Computed values

GaAlH$_{4}$S$_{2}$BrCl$_{5}$ (P1) by r2SCAN+rVV10 => density 2.37 g/cm³, energy above competing phases -30 meV/atom, cohesive energy 3.15 eV/atom
rock-salt HfN (Fm-3m) by the bands' velocities (r2SCAN, with PBEsol's spin-orbit correction) => plasma energy in r2SCAN, with any correction for spin-orbit coupling 9.17 eV
Bi$_{2}$MnFeO$_{6}$(011) surface (P1) by r2SCAN => surface energy 0.65 J/m2
LiZrPtIn (F-43m) by r2SCAN+rVV10 => volume 17.1 Å³/atom
Ra$_{6}$Pt$_{2}$TlBi (Amm2), spin-orbit: if heavy by Eliashberg theory (on r2SCAN's linear response, with PBEsol's spin-orbit correction) => superconducting temperature by isotropic Eliashberg theory in r2SCAN, with any correction for spin-orbit coupling 0.0 K, superconducting temperature by anisotropic Eliashberg theory in r2SCAN, with any correction for spin-orbit coupling 0.0 K, electron-phonon coupling λ in r2SCAN, with any correction for spin-orbit coupling 0.17, logarithmic mean energy of the phonons that couple in r2SCAN, with any correction for spin-orbit coupling 5.2 meV, Sommerfeld coefficient γ in r2SCAN, with any correction for spin-orbit coupling 8.70 mJ/(mol K²), product of λ and the phonons' mean square energy 6 meV²
PtAsP (P2$_{1}$3) by HSE06 => calculated least direct gap 1.79 eV
Zn$_{2}$SnGeP$_{4}$ (I-4) by HSE06 => lattice thermal conductivity along a at 300 K by the Boltzmann equation in HSE06 32.84 W/(m K), lattice thermal conductivity along b at 300 K by the Boltzmann equation in HSE06 32.84 W/(m K), lattice thermal conductivity along c at 300 K by the Boltzmann equation in HSE06 32.75 W/(m K), free path beyond which half of the heat is carried at 300 K by the Boltzmann equation in HSE06 456.1 nm, mean lattice thermal conductivity with one isotope of each element at 300 K by the Boltzmann equation in HSE06 35.52 W/(m K), share of the heat-carrying phonons' scattering that is by four-phonon collisions at 300 K by the Boltzmann equation in HSE06 10.0 %
Bi$_{3}$SbO$_{7}$ (P-1) by r2SCAN => volume 15.0 Å³/atom; vs experiment: volume 14.88 Å³/atom (diffraction)
BaGe$_{2}$ (Pnma) by r2SCAN+rVV10 => formation energy -0.64 eV/atom
SmNiB4 (I4/mmm) by r2SCAN => bulk modulus 194 GPa
Mg$_{4}$ZrN$_{4}$ (P-1) by r2SCAN => density 3.53 g/cm³, energy above competing phases 115 meV/atom, cohesive energy 4.63 eV/atom
KBa2CaHf3TaO12 (P1) by HSE06 => calculated least direct gap 4.50 eV
SmInS3 (P21/m) by HSE06+D3 (remark: 4f levels left out) => calculated least direct gap 2.25 eV
Pt$_{3}$InGa$_{2}$ (P6/mmm), spin-orbit: if heavy by the bands' velocities (r2SCAN, with PBEsol's spin-orbit correction) => plasma energy in r2SCAN, with any correction for spin-orbit coupling 5.78 eV
chalcopyrite AgInTe$_{2}$(100) surface by r2SCAN+rVV10 (remark: perhaps lowered by a distortion) => surface energy 0.46 J/m2
PbSn$_{2}$Po$_{3}$(001) surface (I4/mmm) by r2SCAN+rVV10 => ionization energy 4.33 eV
HgBe$_{4}$Te$_{4}$Se (R3m) by r2SCAN => density 5.75 g/cm³, energy above competing phases 81 meV/atom, cohesive energy 3.15 eV/atom
CuIn$_{7}$Se$_{10}$ (P1), temperature: 300 by r2SCAN => lattice thermal conductivity in its best direction at 300 K by the Boltzmann equation in r2SCAN 1.77 W/(m K), mean lattice thermal conductivity with one isotope of each element at 300 K by the Boltzmann equation in r2SCAN 1.48 W/(m K), share of the heat-carrying phonons' scattering that is by four-phonon collisions at 300 K by the Boltzmann equation in r2SCAN 14.0 %, free path beyond which half of the heat is carried at 300 K by the Boltzmann equation in r2SCAN 85.6 nm, lattice thermal conductivity along a at 300 K by the Boltzmann equation in r2SCAN 1.65 W/(m K), lattice thermal conductivity along b at 300 K by the Boltzmann equation in r2SCAN 1.29 W/(m K)
BaLaThCu$_{3}$Sb$_{4}$ (I2$_{1}$2$_{1}$2$_{1}$) by r2SCAN+rVV10 => bulk modulus 74 GPa
Pd$_{2}$Si (Pnma), start: r²SCAN by G0W0 from r2SCAN => lifetime of electrons at 2 eV by G0W0 14.2 fs, inelastic mean free path of electrons at 2 eV by G0W0 7.8 nm, lifetime of holes at 2 eV by G0W0 17.2 fs, inelastic mean free path of holes at 2 eV by G0W0 2.8 nm, inelastic mean free path of electrons at 5 eV by G0W0 2.2 nm
monoclinic CuNb2O6 (P21/c) by r2SCAN+U, with HSE06's ε∞ => highest vibration at Γ, with the longitudinal shift 908 cm⁻¹, static birefringence 1.71
Mg$_{6}$TiO$_{8}$ (Fm-3m) by Boltzmann equation in the hybrid HSE06 => share of the lattice thermal conductivity that is tunnelling between modes at 300 K by the Boltzmann equation in HSE06 6.68 %, ratio of the best direction's lattice thermal conductivity to the worst's at 300 K by the Boltzmann equation in HSE06 1.00, lattice thermal conductivity in its worst direction at 300 K by the Boltzmann equation in HSE06 11.57 W/(m K), mean width of the phonons, as a share of their frequency, at 300 K by the Boltzmann equation in HSE06 1.60 %, mean lattice thermal conductivity in HSE06 at 300 K 11.6 W/(m K)
MgMnTi$_{2}$O$_{6}$ (R3) by r2SCAN+U (remark: without scattering by spins) => lattice thermal conductivity along a at 300 K by the Boltzmann equation in r2SCAN+U 8.57 W/(m K), lattice thermal conductivity along b at 300 K by the Boltzmann equation in r2SCAN+U 8.57 W/(m K), lattice thermal conductivity along c at 300 K by the Boltzmann equation in r2SCAN+U 7.62 W/(m K), lattice thermal conductivity in its best direction at 300 K by the Boltzmann equation in r2SCAN+U 8.57 W/(m K), mean lattice thermal conductivity with one isotope of each element at 300 K by the Boltzmann equation in r2SCAN+U 8.28 W/(m K)
cubic GaAs by r2SCAN => shear modulus 48 GPa, Young's modulus 117 GPa; vs experiment: shear modulus 48.7 GPa, Young's modulus 116 GPa
Y14N9S5 (R-3m) by r2SCAN => least plasma energy over polarisations 0.72 eV, ratio of the second-greatest to the greatest of the three principal plasma energies 1, share of sunlight that a flat surface absorbs 57 %, transmittance of daylight through a film 200 nm thick 9 %, plasmonic quality −ε1/ε2 at 555 nm 0.00, reflectance at 555 nm 10 %
alpha-Pb$_{3}$O$_{2}$(SO$_{4}$), (001) slab by r2SCAN => ionization energy 6.93 eV
BaZn$_{5}$ (P6/mmm) by r2SCAN => volume 19.7 Å³/atom
ScHfOs$_{2}$ (Fm-3m) by phonons alone in r2SCAN, at 300 K => mean free path of electrons at 300 K in r2SCAN 20.3 nm
TlCu$_{3}$O$_{2}$ (C2/m), temperature: 300 by HSE06 => lattice thermal conductivity in its best direction at 300 K by the Boltzmann equation in HSE06 0.58 W/(m K), mean lattice thermal conductivity with one isotope of each element at 300 K by the Boltzmann equation in HSE06 0.49 W/(m K), share of the heat-carrying phonons' scattering that is by four-phonon collisions at 300 K by the Boltzmann equation in HSE06 24.2 %, free path beyond which half of the heat is carried at 300 K by the Boltzmann equation in HSE06 3.8 nm, lattice thermal conductivity along a at 300 K by the Boltzmann equation in HSE06 0.58 W/(m K), lattice thermal conductivity along b at 300 K by the Boltzmann equation in HSE06 0.58 W/(m K)
NaTlO$_{2}$ (R-3m) by r2SCAN => bulk modulus 89 GPa
ZnTiN$_{2}$ (I-42d) by r2SCAN => shear modulus 63 GPa, Young's modulus 169 GPa
GeOsS (P2$_{1}$2$_{1}$2$_{1}$), carriers: electrons by HSE06 => electron mass in HSE06, in the lightest direction 0.85 mₑ, electron mass in HSE06, in the heaviest direction 2.44 mₑ, assured density-of-states mass of the electrons in HSE06 1.62 mₑ, complexity factor of the electrons in HSE06 1.6, assured complexity factor of the electrons in HSE06 1.6, least vertical distance from the electrons' band to the next, near its edge, in HSE06 0.02 eV